In experiments on CO2 (Pa-3), the volume is 14.82 Å³/atom (150 K, diffraction). With rev-vdW-DF2, we obtain for tetragonal carbon dioxide (CO₂) [P4₂/mnm, no. 136] (started as P41212) a volume per atom of 14.2 A^3/atom.
With r2SCAN, we obtain for orthorhombic V₂CoIn intermetallic [Immm, no. 71] a volume per atom of 14.0 A^3/atom.
With r²SCAN-L, we obtain for La2PAs [P4/mmm] a volume per atom of 28.6 A^3/atom.
Calculations on tetragonal LaTiAl₂O₆ (lanthanum titanium aluminum oxide) [P4/mmm, no. 123] with SevenNet-0 (machine-learned potential) yield a volume per atom of 10.2 A^3/atom.
With PBEsol, we obtain for orthorhombic La₂CuN₃ (lanthanum copper nitride) [Immm, no. 71] a volume per atom of 14.6 A^3/atom.
Calculations on AgInAl2O4 [P-6m2] with N12 yield a volume per atom of 11.2 A^3/atom.
Calculations on trigonal Cs₂PtTeO₆ [P3̄m1, no. 164] with r²SCAN-L yield a volume per atom of 19.4 A^3/atom.
Calculations on rhombohedral Ti₂CoNiSi₂ (titanium cobalt nickel silicide) [R3m, no. 160] with r2SCAN yield a volume per atom of 14.5 A^3/atom.